- rhombohedral Rh3Ge2Se2 (R-3m): GGA-PBE density of states within about 0.2 eV of the Fermi level 0.386 states/eV per atom
- tetragonal TiTaW2Mo4 (P4/mmm): GGA-PBEsol volume 15.6 Å³/atom
- ThGeO4 (I41/amd), -3% uniaxial strain along [100], other dimensions held: HSE calculated smallest direct gap 6.012 eV
- tetragonal BaMnAsBi (I4/mmm): GGA-PBEsol largest spin moment on one atom 3.487 μB
- Ag3In3SnSb (Pm), +2.4% biaxial strain in the (010) plane: r²SCAN volume 24.2 Å³/atom
- tetragonal AuSbS2 (P4mm), uniaxially strained by -1.2% along [110]: r2SCAN+D3(BJ) density of states within about 0.2 eV of the Fermi level 0.221 states/eV per atom, mean Fermi velocity 10.82 10⁵ m/s
- Ruddlesden–Popper Li2SrNb2O7 (I4/mmm), -1.5% biaxial strain parallel to (001): GGA-PBEsol lattice constant a 3.888 Å, lattice constant c 18.38 Å, density 4.774 g/cm³, mean distance to the nearest neighbour 2.019 Å, shortest distance from Sr to its first shell of neighbours 2.718 Å, longest distance from Sr to its first shell of neighbours 2.749 Å; vs measured: unstrained Li2SrNb2O7 (I4/mmm): a = 3.958, c = 18.011 Å (diffraction)
- trigonal ordered Sn0.75Si1.25GeC (P3m1), under 10 GPa: GGA-PBEsol density of states within about 0.4 eV of the Fermi level 0.223 states/eV per atom
- orthorhombic ordered In0.5Al0.5Sb (Amm2): r²SCAN lattice constant a 5.511 Å, lattice constant b 5.707 Å, lattice constant c 6.903 Å, density 5.894 g/cm³, mean distance to the nearest neighbour 2.859 Å
- Pd3Ru2NiSi3 (Pm): GGA-PBEsol energy of formation -0.54 eV/atom
- orthorhombic AgCuO4 (Amm2), under 5 GPa: GGA-PBE volume 10.3 Å³/atom
- trigonal CdMnTe2 (P3m1): DFT-LDA (remark: not the ground state) calculated band gap 0.26 eV; vs measured: CdMnTe2 (alloy, F-43m): band gap = 2.2 eV (293 K, optical absorption edge)
- tetragonal Nb2S5 (I4/mmm): MACE-MPA-0 (machine-learned potential) (remark: without LO-TO splitting) top optical phonon 442 cm-1
- hexagonal ordered Ge1.5Sn1.5N4 (P-6): DFT-LDA (remark: doubtful: it includes the strain energy of another functional's geometry) energy of formation -0.20 eV/atom
- cubic ordered Sn0.25Si0.75C (P-43m): DFT-LDA (remark: without LO-TO splitting) top optical phonon 801 cm-1
- BVCSn (P3m1): revPBE density of states within about 0.2 eV of the Fermi level 0.555 states/eV per atom, mean Fermi velocity 2.486 10⁵ m/s
- monoclinic YScHf2O7 (C2): r²SCAN calculated smallest direct gap 5.174 eV
- L12 YPt3: GGA-PBEsol lattice constant a 4.062 Å, density 16.71 g/cm³, mean distance to the nearest neighbour 2.872 Å; vs measured: a = 4.075 Å (ordered Cu3Au type)
- orthorhombic Si2CSn (Pmm2), under 5 GPa: optB88-vdW density of states within about 0.2 eV of the Fermi level 0.251 states/eV per atom, mean Fermi velocity 8.321 10⁵ m/s
- orthorhombic GeHf2O6 (C222), +1.5% biaxial strain parallel to (100): GGA-PBE volume 22.4 Å³/atom
- In3Ga3Al2N8 (Cm), -3% biaxial strain in the (100) plane: PET-MAD-S 1.6 (machine-learned potential) volume 12.1 Å³/atom
- rutile MgF2 (P42/mnm), -4.5% uniaxial strain along [100]: SevenNet-0 (machine-learned potential) volume 11.1 Å³/atom; vs measured: unstrained MgF2 (P42/mnm): volume = 10.73 Å³/atom (diffraction)
- cubic InGe (F-43m): SevenNet-0 (machine-learned potential) shear modulus (Hill average) 12.31 GPa, Young's modulus (Hill average) 33.67 GPa, elastic constant C11 52.75 GPa, elastic constant C12 37.13 GPa, elastic constant C44 16.71 GPa
- orthorhombic ordered Ga0.2Al0.8As (Imm2), uniaxially strained by -0.5% along [001]: GFN1-xTB (tight binding) energy relative to the unstrained cell 0.084 meV/atom, uniaxial stress, positive in tension -0.240 GPa
- orthorhombic NbRu3O8 (Cmmm): GGA-PBE longest distance from Ru to its first shell of neighbours 2.032 Å
- MnMgSSe, freestanding sheet, keeping the MnFeSSe lattice: r²SCAN density of states within about 0.2 eV of the Fermi level 0.129 states/eV per atom, spin polarisation near the Fermi level -6.16 %, largest spin moment on one atom 3.928 μB
- trigonal PbGe5C2 (P3m1): GFN1-xTB (tight binding) density of states within about 0.4 eV of the Fermi level 0.170 states/eV per atom
- GeSi2O6 (C222): r²SCAN longest distance from Si to its first shell of neighbours 1.612 Å
- rhombohedral SiC (silicon carbide) (R-3m), uniaxially strained by +1.6% along [11-20]: GGA-PBE (remark: without LO-TO splitting) top optical phonon 867 cm-1; vs measured: unstrained SiC (3-layer polytype, F-43m): highest zone-centre phonon = 795 cm⁻¹ (Raman)
- nickelskutterudite (NiAs3) (Im-3): SevenNet-l3i5 (machine-learned potential) volume 18.4 Å³/atom
- TiSeTe, freestanding sheet, keeping the HfSeTe lattice: GGA-PBE (remark: doubtful) density of states within about 0.2 eV of the Fermi level 0.245 states/eV per atom
- rhombohedral YAl4N5 (R-3m), +2% biaxial strain parallel to (10-10): WC calculated band gap 0.34 eV